Simulation summary

According to PBE, cubic Mg-Cd compound MgCd₂ (space group No. 227) (lattice parameters set to MgZn₂ values) has a Poisson's ratio (Hill average) of 0.328, a longitudinal speed of sound in a polycrystal of 6.000 km/s, a transverse speed of sound in a polycrystal of 3.038 km/s and an elastic Debye temperature of 396.5 K.
At the PBE level, vacancy-ordered double perovskite Rb2PtBr6 (space group Fm-3m) shows a Poisson's ratio (Hill average) of 0.277, a longitudinal speed of sound in a polycrystal of 1.925 km/s, a transverse speed of sound in a polycrystal of 1.070 km/s and an elastic Debye temperature of 109.0 K.
At the r2SCAN+rVV10 level, rock-salt yttrium monobismuthide (space group No. 225) shows a Poisson's ratio (Hill average) of 0.245, a longitudinal speed of sound in a polycrystal of 3.728 km/s, a transverse speed of sound in a polycrystal of 2.166 km/s and an elastic Debye temperature of 227.3 K.
At the PBEsol level, cubic iridium triphosphide (space group No. 204) (lattice parameters set to IrAs₃ values) shows a Poisson's ratio (Hill average) of 0.065, a longitudinal speed of sound in a polycrystal of 5.567 km/s, a transverse speed of sound in a polycrystal of 3.798 km/s and an elastic Debye temperature of 461.1 K.
At the GFN1-xTB (tight binding) level, cubic Si₇Ge (space group No. 215) shows a Poisson's ratio (Hill average) of 0.269, a Vickers hardness (empirical estimate) of 6.752 GPa, a longitudinal speed of sound in a polycrystal of 7.514 km/s, a transverse speed of sound in a polycrystal of 4.223 km/s and an elastic Debye temperature of 497.1 K.
At the PBE level, Rh (space group Fm-3m) (remark: doubtful) shows a Poisson's ratio (Hill average) of 0.252 and a longitudinal speed of sound in a polycrystal of 6.190 km/s. Experiment gives Rh (Fm-3m) a Poisson's ratio of 0.26 (fcc) and a longitudinal speed of sound of 6194 m/s (fcc).
At the r²SCAN level, gallium(III) antimonide shows a Poisson's ratio (Hill average) of 0.247, a Vickers hardness (empirical estimate) of 4.810 GPa, a longitudinal speed of sound in a polycrystal of 4.146 km/s, a transverse speed of sound in a polycrystal of 2.404 km/s and an elastic Debye temperature of 259.0 K. Measurements on it find a Poisson's ratio of 0.3 (sphalerite), a Knoop hardness of 448 kgf/mm² (single crystal), a longitudinal speed of sound of 4.26 km/s (298 K), a transverse speed of sound of 2.52 km/s and a Debye temperature of 266 K.
According to PBEsol, cubic perovskite GeTiO₃ has a Poisson's ratio (Hill average) of 0.306, a longitudinal speed of sound in a polycrystal of 8.002 km/s, a transverse speed of sound in a polycrystal of 4.232 km/s and an elastic Debye temperature of 626.9 K.
According to PBE, cubic Mn-Fe-Pt compound MnFePt₆ (space group No. 225) (lattice parameters set to MnFeNi₆ values) has a Poisson's ratio (Hill average) of 0.350, a longitudinal speed of sound in a polycrystal of 6.946 km/s, a transverse speed of sound in a polycrystal of 3.340 km/s and an elastic Debye temperature of 498.9 K.
At the PBEsol level, cubic perovskite potassium magnesium trifluoride shows a Poisson's ratio (Hill average) of 0.236, a longitudinal speed of sound in a polycrystal of 6.576 km/s, a transverse speed of sound in a polycrystal of 3.867 km/s and an elastic Debye temperature of 546.7 K. When it is measured, the Poisson's ratio is 0.234 (cubic perovskite, 298 K, Hill average of single-crystal elastic constants, ultrasonic pulse), the longitudinal speed of sound is 6.683 km/s (perovskite, single crystal, 298 K, Hill average of single-crystal constants, ultrasonic pulse), the transverse speed of sound is 3.938 km/s (perovskite, single crystal, 298 K, Hill average of single-crystal constants, ultrasonic pulse) and the Debye temperature is 547 K (295 K, from elastic constants, from the room-temperature average sound velocity listed by Poirier).
According to vdW-DF2, elpasolite cesium sodium scandium chloride has a Poisson's ratio (Hill average) of 0.270, a longitudinal speed of sound in a polycrystal of 3.829 km/s, a transverse speed of sound in a polycrystal of 2.150 km/s and an elastic Debye temperature of 228.6 K.
At the PBE+D3 level, B1 silver(I) chloride shows a Poisson's ratio (Hill average) of 0.417, a longitudinal speed of sound in a polycrystal of 3.290 km/s, a transverse speed of sound in a polycrystal of 1.244 km/s and an elastic Debye temperature of 151.5 K. Measurements on AgCl (Fm-3m) find a Poisson's ratio of 0.41 (cerargyrite), a longitudinal speed of sound of 3.132 km/s (rock salt, 293 K, Hill average of single-crystal constants, ultrasonic pulse), a transverse speed of sound of 1.206 km/s (rock salt, 300 K, Hill average of single-crystal constants, ultrasonic pulse) and a Debye temperature of 183 K.
At the r²SCAN level, cubic CsSnBr3 (space group Pm-3m) shows a Poisson's ratio (Hill average) of 0.305, a longitudinal speed of sound in a polycrystal of 2.938 km/s, a transverse speed of sound in a polycrystal of 1.556 km/s and an elastic Debye temperature of 151.5 K.
At the PBE level, elemental silver shows a Poisson's ratio (Hill average) of 0.361, a longitudinal speed of sound in a polycrystal of 3.574 km/s, a transverse speed of sound in a polycrystal of 1.665 km/s and an elastic Debye temperature of 213.7 K. Measurements on it find a Poisson's ratio of 0.37 (fcc, annealed), a longitudinal speed of sound of 3650 m/s (298 K), a transverse speed of sound of 1600 m/s and a Debye temperature of 216 K (from elastic constants, from measured elastic constants).
According to PBEsol, C15 HfZn₂ has a Poisson's ratio (Hill average) of 0.282, a longitudinal speed of sound in a polycrystal of 4.393 km/s, a transverse speed of sound in a polycrystal of 2.422 km/s and an elastic Debye temperature of 320.5 K. Experiment gives it a Debye temperature of 289 K (calorimetric, low-temperature thermal measurement).
At the PBE+D3 level, rock-salt cadmium(II) sulfide (space group No. 225) shows a Poisson's ratio (Hill average) of 0.291, a longitudinal speed of sound in a polycrystal of 4.755 km/s, a transverse speed of sound in a polycrystal of 2.581 km/s and an elastic Debye temperature of 314.0 K. Measurements on CdS (P63mc) find a Poisson's ratio of 0.364 (isotropic average of measured elastic constants) and a transverse speed of sound of 1.79 km/s. Measurements on CdS (wurtzite, P63mc) find a longitudinal speed of sound of 4.24 km/s and a Debye temperature of 219 K (0 K).